- CeBiO₂Te (P2₁/m): PBEsol V/N 21.9 Å3/atom
- Mn₄FeAl₂O (P3̄m1): PBEsol density of states within about 0.2 eV of the Fermi energy 0.993 states/eV per atom, spin polarisation near the Fermi level 14.37 %, highest spin moment of any atom 2.368 Bohr magnetons
- PbAs₂O₆ (P3̄1m), at the lattice parameters of PbV₂O₆: rSCAN computed min. direct gap 2.865 eV
- B20 CrSi, -1.5% (110) biaxial strain: vdW-DF (remark: doubtful: the average over energy may be far from the value at the Fermi level itself, and can even change the other way) density of states within about 0.2 eV of the Fermi energy 1.023 states/eV per atom
- CsKGe2As2 (P3m1): HSE06+BSE median optical excitation energy 2.983 eV
- Mn₂HfTeO₈ (Cmmm): MS-PBEl magnetization M 0.50 Bohr magnetons per atom
- Li₂LaSi₂ (P4/mmm): r2SCAN computed band gap 0.00 eV
- TiAu4 (I4/m), -1% biaxial strain in the (001) plane: EAM (force field) energy relative to the unstrained structure 0.784 meV per atom, average in-plane normal stress (+ tensile, − compressive) -0.746 GPa
- CsRb3Gd4O8 (R-3m): PBEsol computed band gap 2.55 eV
- PtS₂O₈ (C2/m): rev-vdW-DF2 lowest zone-center optical phonon frequency (negative if imaginary) 71.38 cm⁻¹
- ScCuSSe (C2/m): HSE06 computed band gap 1.79 eV
- ScRu2BP (Cmcm), on the lattice of YRu2BP: MACE-MPA-0 (machine-learned potential) Voigt–Reuss–Hill shear modulus 46.29 GPa, E_Hill 125.5 GPa, Poisson's ratio (Voigt–Reuss–Hill average) 0.356, longitudinal sound velocity v_l (polycrystalline) 5.710 km s⁻¹, polycrystalline shear wave velocity 2.700 km s⁻¹, elastic-constant Debye temperature T_D 365.9 K
- YCu2GeP (I4mm), on the lattice of YRu2GeP: HSE06 (remark: doubtful) density of states within about 0.2 eV of the Fermi energy 0.211 states/eV per atom
- 4H-ZnS, +1% (112̄0) biaxial strain: PET-MAD-S 1.6 (machine-learned potential) energy relative to the unstrained structure 1.714 meV per atom, average in-plane normal stress (+ tensile, − compressive) 1.371 GPa
- TiNb₃S₄Se₄ (P3m1), at 1.5 GPa: r²SCAN+D3(BJ)-ATM V/N 20.5 Å3/atom
- Cs₂PdO₂ (Immm): r²SCANh computed min. direct gap 2.241 eV
- TlInCdGeSe₄ (I222): PET-MAD-S 1.6 (machine-learned potential) enthalpy of formation -0.49 eV/atom
- Ce₂YMn₄Sn₄ (Immm): r2SCAN (remark: doubtful) density of states within about 0.4 eV of the Fermi energy 0.959 states/eV per atom, spin polarisation near the Fermi level -59.90 %, highest spin moment of any atom 3.662 Bohr magnetons
- TiNi3SiGe (P-6m2), at 4 GPa: r2SCAN V/N 12.2 Å3/atom
- GaVO₄ (Pnc2): PBEsol static ε_r 28.4
- Mg₃WPt₁₂ (P4/mmm): TPSS (remark: doubtful: it includes the strain energy of another functional's geometry) enthalpy of formation -0.50 eV/atom
- Ta₄FeP (P4/mcc): r2SCAN unit cell dimension a 6.076 Å, c 5.077 Å, calculated density 14.36 g/cc, mean NN distance 2.549 Å, smallest first-neighbour distance of tantalum 2.554 Å, d_max from Ta to its first coordination shell 3.296 Å [measured: a = 6.101, c = 5.006 Å (Nb4CoSi type, X-ray diffraction), density = 14.45 g/cm³ (Nb4CoSi type, X-ray density, X-ray diffraction)]
- NaTbO₂ (R3̄m): PBEsol unit cell dimension a 3.409 Å, c 16.55 Å, calculated density 6.400 g/cc, mean NN distance 2.351 Å
- BaMn₂F₆ (P3̄1m), at the lattice parameters of PbMn₂F₆: HSE06 (remark: doubtful: two programs disagree under PBEsol) computed band gap 4.62 eV
- IrPd₅Ni₆ (Pmm2): r2SCAN density of states within about 0.4 eV of the Fermi energy 1.207 states/eV per atom, spin polarisation near the Fermi level -58.61 %, highest spin moment of any atom 0.988 Bohr magnetons
- AgFeIr₂ (Fm3̄m): PET-OMat-S (machine-learned potential) (remark: doubtful: the cell is unstable against strain in DFT) C11 179.0 GPa, C12 187.4 GPa, C44 108.7 GPa
- UAsS (I4/mmm): HSE06 computed band gap 0.00 eV [measured: UAsS (P4/nmm): band gap = 0 eV (a metal, no gap)]
- Ni₂Se₃ (Cmcm), at the lattice parameters of Pd₂Se₃: rev-vdW-DF2 strong-absorption edge at α = 10 × 10⁴ cm⁻¹ 0.763 eV, reflectivity R(λ = 589 nm) 47.77 %, refractive index at 589 nm 3.163, 589 nm extinction coefficient 2.625, refractive index at 193 nm 1.546, 193 nm extinction coefficient 1.159
- Ta₆FeAlGa (P6̄), under uniaxial strain of +0.5% in the [0001] direction: BEEF-vdW computed band gap 0.00 eV
- Magnéli phase V₈O₁₅, under uniaxial strain of +2.25% in the [010] direction: PBEsol density of states within about 0.4 eV of the Fermi energy 0.544 states/eV per atom, spin polarisation near the Fermi level 71.08 %, highest spin moment of any atom 1.106 Bohr magnetons, energy relative to the unstrained structure 4.645 meV per atom, applied uniaxial stress (σ > 0 for tension) 6.870 GPa
- Cr3FeCo4 (P2/m): SG4 (remark: doubtful: it includes the strain energy of another functional's geometry) total energy with respect to the Fmm2-ordered phase 6.483 meV per atom
- Au₃InSnBi (R3): PET-OMAD-S (machine-learned potential) C44 9.42 GPa, Poisson's ratio (Voigt–Reuss–Hill average) 0.445, longitudinal sound velocity v_l (polycrystalline) 2.762 km s⁻¹, polycrystalline shear wave velocity 0.866 km s⁻¹, elastic-constant Debye temperature T_D 104.0 K